Simulation summary

hexagonal diamond Si (P63/mmc) was studied in DFT (PBE), where its calculated band gap equals 0.46 eV. Measurements on Si (P63/mmc) find an optical gap of 1.2 eV (4H, single crystal).
Within HSE06@PBE, LiPN2 (I-42d) (-1% uniaxial strain along [100]) is found to have a calculated band gap of 5.09 eV.
LaRh2Si2 (No. 139) (lattice fixed to that of LaCu2Si2) was studied in r2SCAN meta-GGA, where its density of states within about 0.2 eV of the Fermi level equals 0.555 states/eV per atom, its Drude plasma energy (mean over directions) equals 4.076 eV, its Drude plasma energy (in the basal plane) equals 3.690 eV, its Drude plasma energy (along c) equals 4.753 eV, its resistivity times mean free path, ρλ (mean over directions) equals 13.60 10⁻¹⁶ Ω m² and its resistivity times mean free path, ρλ (in the basal plane) equals 14.82 10⁻¹⁶ Ω m².
carborundum (SiC) (No. 156) (biaxial ε_∥ = +1.5%, (0001) plane) was studied in DFT (PBEsol), where its lattice constant a equals 3.127 Å, its lattice constant c equals 7.806 Å, its density equals 3.021 g/cm³, its mean distance to the nearest neighbour equals 1.805 Å, its shortest distance from C to its first shell of neighbours equals 1.611 Å and its longest distance from C to its first shell of neighbours equals 1.911 Å. When unstrained SiC (alpha, wurtzite, P63mc) is measured, the density is 3.21 g/cm³ (300 K).
Within PET-OMAD-S (machine-learned potential), Ga2AlSb3 (No. 156) is found to have an elastic constant C44 of 24.04 GPa, a Poisson's ratio (Hill average) of 0.263, a Vickers hardness (empirical estimate) of 4.116 GPa, a longitudinal speed of sound in a polycrystal of 4.066 km/s, a transverse speed of sound in a polycrystal of 2.307 km/s and an elastic Debye temperature of 249.3 K.
Within r2SCAN meta-GGA, hcp elemental magnesium (No. 194) ((0001)-plane biaxial strain: +1.5%, cell clamped out of plane) is found to have a density of states within about 0.2 eV of the Fermi level of 0.397 states/eV per atom, a mean Fermi velocity of 9.285 10⁵ m/s, a Drude plasma energy (mean over directions) of 7.420 eV, a Drude plasma energy (in the basal plane) of 7.297 eV, a Drude plasma energy (along c) of 7.659 eV and a resistivity times mean free path, ρλ (mean over directions) of 10.44 10⁻¹⁶ Ω m².
TiCuAl2 (No. 156) was studied in r2SCAN meta-GGA, where its resistivity times mean free path, ρλ (along c) equals 19.06 10⁻¹⁶ Ω m².
Cs3RbPd2C4 (No. 8) was studied in DFT (PBE) (remark: doubtful), where its hole mass (harmonic mean over directions) equals 0.557 m_e.
potassium auride oxide (K3AuO) (No. 221) was studied in MACE-MPA-0 (machine-learned potential), where its volume equals 29.3 Å³/atom. In experiments on K3AuO (Pm-3m), the volume is 28.78 Å³/atom (diffraction).
Within AM05, Rb2PtSi2 (P-3m1) (remark: doubtful: the gap is so narrow that the bands may be crossed or inverted) is found to have a calculated band gap of 0.12 eV.
Within HSE06+D3(BJ), rutile SnO2 (P42/mnm) (-3% biaxial strain in the (001) plane) is found to have a calculated smallest direct gap of 3.075 eV. In the lab, unstrained SnO2 (rutile, P42/mnm) shows a band gap of 3.59 eV (direct forbidden).
rock-salt rubidium bromide (No. 225) was studied in DFT (PBE), where its bulk modulus equals 12 GPa. In the lab, it shows a bulk modulus of 13.8 GPa.
CaPb2P2 (No. 164) (lattice fixed to that of CaCd2P2) was studied in DFT (PBEsol), where its calculated band gap equals 0.00 eV.
Within PET-OMat-S (machine-learned potential), fluorite-type PtGa2 (No. 225) is found to have a volume of 18.2 Å³/atom. When it is measured, the volume is 17.21 Å³/atom (diffraction).
Within DFT (PBEsol), Lu (P63/mmc) (at 2 GPa) is found to have a phonon-limited resistivity at 300 K of 37.1 μΩ cm. Experimentally, Lu (hcp, P63/mmc) at ambient pressure has a resistivity of 58.2 μΩ cm (298 K).
Within PET-MAD-S 1.6 (machine-learned potential), HfWNb2N4 (No. 187) is found to have a lowest optical phonon at the zone centre (negative if imaginary) of 81.28 cm⁻¹.